Computed values

NiWO$_4$ (nickel tungstate) (P2/c), pH: 5.5, window: concentration by a Pourbaix diagram (r2SCAN+U, with tabulated energies of ions and oxides) → energy above the Pourbaix hull at pH = 5.5 and E = 1.23 V 0.03 eV atom⁻¹, fraction of non-O, non-H atoms dissolved or released as gas at pH 5.5 and 1.23 V 100 %, volume of O-bearing solid corrosion products normalized to the volume of material consumed (pH 5.5, 1.23 V) 0.0, base-10 logarithm of the solubility in mol/kg at pH 5.5 and a potential of 1.23 V -4.5